compound; space group; system; experimental value; theory; remark; result
LiCuO; Cmme, orthorhombic; -; -; GW (G0W0 from LDA); -; calculated direct gap Eg,dir 2.438 eV
GeHfN2; R-3m, rhombohedral; -; -; PBE; doubtful; formation energy -0.5 eV atom⁻¹
vacancy-ordered double perovskite Rb2TiCl6; -; -; volume = 27.13 Å³/atom (diffraction); PBE; -; volume 30 Å3/atom
SrAu5; P6/mmm, hexagonal; -; -; PW91; -; mean density of states in a window of roughly ±0.2 eV centred on EF 0.350 states/eV per atom
rutile VO2; P42/mnm; +3% uniaxial strain along [100], other dimensions held; -; PBE; -; "mean density of states in a window of roughly ±0.2 eV centred on EF 0.492 states/eV per atom; spin polarization around the Fermi energy 97.75 %; highest spin moment of any atom 1.188 μ_B"
MoS2; -; ultrathin sheet, +1.5% uniaxial strain in its plane, at right angles to a shortest lattice vector; -; PBE; without LO-TO splitting; maximum zone-center phonon frequency (no LO-TO splitting) 456 cm⁻¹
GaSb; -; on the lattice of InSb; unstrained GaSb (zincblende, F-43m): bulk modulus = 57 GPa; LDA; -; K0 20 GPa
YOI; P4/nmm, tetragonal; on the lattice of BiOI; -; HSE06@PBE; -; calculated band-gap energy 4.5 eV
HfSi5N8; Pm; on the lattice of GeSi5N8; -; AM05; doubtful; me* 0.90 mₑ
In2GaSb2Bi; Imm2; -; -; MACE-MPA-0 (machine-learned potential); -; "polycrystalline shear modulus in the Voigt-Reuss-Hill approximation 16.55 GPa; polycrystalline Young's modulus (Hill) 43.70 GPa; Poisson's ratio from the Hill-averaged bulk and shear moduli 0.320; polycrystalline longitudinal sound velocity 3.240 km/s; polycrystalline shear wave velocity 1.666 km/s; Debye temperature ΘD from the average sound velocity 170.0 K"
Ti3VO6; Pm; -; -; PBE; -; magnetization M 0.0 μB/atom
α-GeSe; -; -; -; LDA; -; "polycrystalline shear modulus in the Voigt-Reuss-Hill approximation 24.99 GPa; polycrystalline Young's modulus (Hill) 62.14 GPa; Poisson's ratio from the Hill-averaged bulk and shear moduli 0.243"
In2GaP2As; P3m1, trigonal; -; -; PBEsol+D3(BJ); -; volume 24 Å3/atom
Sr2HfTiO6; Amm2, orthorhombic; +3% biaxial strain in the (001) plane, other dimensions held; -; GLLB-SC; doubtful; directional harmonic mean hole mass ⟨1/mh*⟩⁻¹ 1.731 mₑ
MgZnO2; R-3m, rhombohedral; R-3m order with 12% unlike pairs; -; PBE; -; ΔE relative to the R-3m ordered structure (25% unlike pairs) 1.632 meV atom⁻¹
TaMo3N4; P2/m, monoclinic; -; -; revTPSS; doubtful: it includes the strain energy of another functional's geometry; formation energy -0.6 eV atom⁻¹